Computed values

formula; space group; system; method; result; experimental value
orthorhombic KSrPS4; Pnma; -; r2SCAN+rVV10; "pressure coefficient of the mean refractive index 38.80 10⁻³ per GPa; largest longitudinal-mode acousto-optic figure of merit 52 10⁻¹⁵ s³/kg; maximum Brillouin figure of merit n⁷p²/(ρv) 968.8 10⁻⁹ m² s/kg"; -
LiLa2Pb; Fm-3m; -; DFT-PBEsol; "crystal density 6.97 g/cc; total density of states (TDOS) at E_F 0.86 per eV per atom"; -
hexagonal LiZnN; P63mc; -; rev-vdW-DF2; formation enthalpy -0.28 eV per atom; LiZnN (F-43m): formation enthalpy = -137 kJ/mol (powder, high-temperature oxide melt drop solution calorimetry)
PdSBrCl; P-1; -; DFT-HSE06; calculated band gap 2.34 eV; -
tetragonal LaNiGeH; P4/nmm; -; DFT-r2SCAN; "crystal density 6.83 g/cc; energy relative to competing phases -32 meV per atom; E_coh per atom 4.45 eV per atom; total density of states (TDOS) at E_F 0.58 per eV per atom"; -
trigonal BiAlTeO6; P-31c; -; DFT-HSE06; "calculated minimum vertical gap between the valence and conduction bands 4.12 eV; calculated band gap in the presence of spin-orbit coupling 3.33 eV; crystal density 6.84 g/cc; energy relative to competing phases -29 meV per atom"; -
orthorhombic PdAu2Al6; Immm; -; DFT-r2SCAN; formation enthalpy -0.54 eV per atom; -
orthorhombic CuHg; Pnma; -; DFT-r2SCAN; "crystal density 13.18 g/cc; energy relative to competing phases 180 meV per atom; E_coh per atom 1.99 eV per atom; total density of states (TDOS) at E_F 0.30 per eV per atom"; -
hexagonal Ti6BePb2; P-62m; -; DFT-r2SCAN; "crystal density 7.24 g/cc; E_coh per atom 4.31 eV per atom; total density of states (TDOS) at E_F 0.596 per eV per atom"; -
rhombohedral HfTi2S6; R-3; -; DFT-r2SCAN; static dielectric constant κ 70.5; -
rhombohedral Sn3Te2I2; R-3m; -; r2SCAN+rVV10; "hole effective mass in the heaviest direction 0.70 m0; splitting between the top two valence bands at the VBM 1.09 eV; smallest splitting between the lowest and next conduction bands near the conduction band minimum 0.22 eV; minimum energy spacing between the highest and second-highest valence bands near the band edge 0.75 eV; mean in-plane effective mass of electrons m_e* 0.22 m0"; -
monoclinic TaO2(OCN); P21; -; rev-vdW-DF2; cell volume per atom 14.9 Å³ per atom; -
monoclinic Na2PtCl6; P21/c; -; r2SCAN+rVV10; static dielectric constant κ 6.2; -
orthorhombic Cs2(NO2)Cl; Pmm2; -; DD-RSH-CAM with spin-orbit coupling; calculated energy by which the lowest direct gap exceeds the band gap with the DD-RSH-CAM functional 0.00 eV; -
tetragonal Zn2PI; I-42d; -; DFT-r2SCAN; calculated minimum vertical gap between the valence and conduction bands 2.39 eV; -
SrCu2Si2; I4/mmm; compare: mixture; RPBE against the same mixture; RPBE energy relative to the mixture of competing phases -4 meV per atom; -
rhombohedral SiC; R-3m; -; DFT-HSE06; calculated band gap 1.78 eV; SiC (4H, P63mc): band gap = 3.26 eV (indirect)
monoclinic PbNi(CN)4; P2/c; -; r2SCAN+rVV10; net spin moment 0.00 μB/atom; -
orthorhombic NaAuSe; Cmcm; -; r2SCAN+rVV10; calculated band gap 2.01 eV; -
Ba2MgMoO6; Fm-3m; -; DFT-HSE06; calculated minimum vertical gap between the valence and conduction bands 3.51 eV; band gap = 2.7 eV (powder, diffuse reflectance)
hexagonal Pt4CuBi4; P-6m2; -; r2SCAN+rVV10; cell volume per atom 21.2 Å³ per atom; -
trigonal RbAu3Te2; P-3m1; -; DFT-r2SCAN; electronic dielectric constant 7.05; -
rhombohedral SnAsI; R3m; -; HSE06+D3; calculated band gap 1.19 eV; -
Na2MgSiSe4; I-42m; -; r2SCAN+rVV10; calculated minimum vertical gap between the valence and conduction bands 2.78 eV; -